First-principles data

[HSE06] ordered Cd0.8Zn0.2O (R3m): calculated Eg (direct) = 1.08 eV, calculated Eg^SOC = 1.07 eV [experiment: Cd0.8Zn0.2O (alloy, Fm-3m): optical gap = 2.52 eV (film, Optical gap)]
[HSE06] HfMg2O4 (C2/m): calculated Eg (direct) = 5.49 eV
[HSE06] dreyerite (BVO): calculated Eg (direct) = 3.68 eV
[HSE06] Cs3Te2S (C2/m): calculated Eg (direct) = 1.85 eV, calculated Eg^SOC = 1.60 eV
[HSE06] Hg2Te3Zn (Cc): calculated Eg (direct) = 0.59 eV, calculated Eg^SOC = 0.30 eV
[HSE06] In4O9Sc2 (P-3c1): calculated Eg (direct) = 4.13 eV
[HSE06] UN2 (Fm-3m): calculated Eg (direct) = 1.77 eV, calculated Eg^SOC = 1.36 eV
[HSE06] luzonite-type In0.25Ga0.75As: calculated Eg (direct) = 1.00 eV [experiment: In0.25Ga0.75As (alloy, F-43m): band gap = 1.18 eV (film, strained on GaAs, optical measurement)]
[HSE06] Br8Hg3Rb2 (C2/m): calculated Eg (direct) = 3.67 eV, calculated Eg^SOC = 3.45 eV
[HSE06] ordered MgSn0.5Si0.5P2 (I-4): calculated Eg (direct) = 2.34 eV, calculated Eg^SOC = 2.33 eV
[HSE06] AgGa3P2Te2 (P-4m2): calculated Eg (direct) = 1.06 eV, calculated Eg^SOC = 0.93 eV
[r2SCAN+U] pre-perovskite PTO: calculated Eg (direct) = 2.77 eV
[HSE06] ZnBeTe2 (I-42d): calculated Eg (direct) = 2.86 eV, calculated Eg^SOC = 2.49 eV
[HSE06] InO6ReSr (P-31c): calculated Eg (direct) = 3.05 eV
[HSE06] BeCaO2 (P212121): calculated Eg (direct) = 7.18 eV
[HSE06] SrGaSnH (P3m1): calculated Eg (direct) = 1.28 eV